First-principles data

[PBE0] RbN3 in P4/mmm, at 4 GPa: computed Eg^dir = 5.801 eV
[DFT (r2SCAN)] B₂NAs in P-4m2, +2% (001) biaxial strain: (001) out-of-plane strain = -0.914 %
[DFT (LDA)] SbAuPdSn in P3m1: average volume per atom = 20.8 Å^3/atom
[DFT-PBE] CuAl in P4/mmm: average volume per atom = 13.4 Å^3/atom; vs lab value: CuAl (C2/m): volume = 14.03 Å³/atom (diffraction)